Computed values

Q: What does r2SCAN meta-GGA give for V5Cr4Pd intermetallic [P4/mmm, tetragonal]?
A: The volume is 13.1 A^3/atom.

Q: What does r2SCAN+U give for the barium strontium cobalt oxide Ba2SrCo2O6 [R-3m, rhombohedral]?
A: The paramagnetic Curie–Weiss temperature is -99 K.

Task: estimate the r2SCAN meta-GGA result for Y3ScPd4 [Pmmm].
Answer: Fermi-level density of states 0.59 per eV per atom

Task: estimate the r2SCAN+rVV10 result for the gallium tin antimonide Ga2SnSb [I-42d, tetragonal].
Answer: absorption cross section per unit volume of a small sphere in water from 400 to 700 nm 11 μm²/μm³ and absorption cross section per unit volume of a small sphere in water from 700 to 1350 nm 14 μm²/μm³

Q: What does r2SCAN meta-GGA give for the lithium barium ruthenium oxide LiBa3RuO6 [R-3c, rhombohedral]?
A: The m* of holes parallel to the (001) plane is 18 mₑ and the hole effective mass along the c axis is 14 mₑ.

Task: estimate the r2SCAN meta-GGA result for the calcium nickel germanide CaNi3Ge2 [P63/mmc, hexagonal].
Answer: unscreened plasma frequency 5.03 eV, rms Fermi velocity ⟨v_F²⟩^(1/2) 5.93 ×10⁵ m/s, resistivity–mean free path product (ρλ) 12.4 ×10⁻¹⁶ Ω m², minimum plasma energy ħω_p 1.74 eV, maximum plasma frequency 6.04 eV and product of resistivity and electron mean free path along the most favourable axis 8.88 ×10⁻¹⁶ Ω m²

Q: What does r2SCAN meta-GGA give for hcp Ho [P63/mmc]?
A: The holmium 5d occupation number per atom is 2.1 and the occupied Ho 5d band center relative to the Fermi level is -1.06 eV.

Q: What does r2SCAN meta-GGA give for MnGa intermetallic [I41/amd, tetragonal] (remark: metallic, and in good metals electrons carry most of the heat)?
A: The B/G ratio is 1.82, the v_l is 5.09 km/s, the sound velocity v_T (shear mode) is 2.86 km/s, the Debye sound velocity v_D is 3.19 km/s, the Debye temperature T_D is 393 K and the κ_L,min is 1.0 W/mK.

Task: estimate the r2SCAN+rVV10 result for La4GeP2 [Cmcm] (remark: metallic, and in good metals electrons carry most of the heat).
Answer: B/G ratio 2.10, v_l 4.23 km/s, sound velocity v_T (shear mode) 2.28 km/s, Debye sound velocity v_D 2.55 km/s, Debye temperature T_D 244 K and κ_L,min 0.51 W/mK

Task: estimate the r2SCAN meta-GGA result for LaYPd4 intermetallic [F-43m, cubic].
Answer: first-neighbor distance r(Pd–Pd) 2.73 Å, closest La–Pd contact distance 3.21 Å and closest Y–Pd contact distance 3.21 Å

Task: estimate the r2SCAN meta-GGA result for K4Ni(N3)6·2H2O [P-1, triclinic].
Answer: volume 13.5 A^3/atom
Experiment gives it a volume of 13.71 Å³/atom (diffraction).

Q: What does r2SCAN meta-GGA give for TlTe2O6 [Fd-3m, cubic]?
A: The CIELAB lightness L* is 21, the color coordinate a* is 34, the yellowness (b*) is -14 and the C* (CIELAB color) is 36.